| formula | symmetry | method | remark | result | experimental value |
|---|---|---|---|---|---|
| calcite-type FeBO₃ | - | HSE06 | the highest polar mode's | zone-center TO phonon frequency 1229 cm^-1 | - |
| zinc-blende InSb | - | BEEF-vdW | - | orientation-averaged shear modulus G 18.3 GPa; polycrystalline elastic modulus E 46.4 GPa; isotropic transverse contraction ratio 0.269; elastic modulus C11 49.8 GPa; elastic modulus C12 25.4 GPa; elastic modulus C13 25.4 GPa | shear modulus = 22.1 GPa (isotropic average of measured elastic constants), Young's modulus = 61.9 GPa (zincblende, isotropic polycrystal average), Poisson's ratio = 0.27 (sphalerite), C11 = 67.2 GPa (ZnS type, single crystal, adiabatic), C12 = 36.7 GPa (zincblende, 298 K) |
| D022 Al₃Ta | - | optB86b-vdW | - | length of lattice vector a 3.845 Å; unit-cell edge length c 8.537 Å | a = 3.84 Å (tI8) |
| GdMnO3 | Pnma | r²SCAN0 | - | formation enthalpy -2.98 eV per atom | - |
| C1b NiMnSb | - | rVV10 | - | average volume per atom 17.6 Å³/atom | volume = 17.35 Å³/atom (diffraction) |
| antifluorite K₂Se | - | vdW-DF3-opt2 | - | average volume per atom 36.9 Å³/atom | volume = 37.69 Å³/atom (diffraction) |
| alpha-Sb₂Te₃ | - | rVV10 | - | bulk elastic modulus 35 GPa | bulk modulus = 40 GPa (equation of state with B' = 4.0) |
| Cs2TeI6 | Fm-3m | optB88-vdW | - | length of lattice vector a 11.732 Å | a = 11.72 Å (cubic) |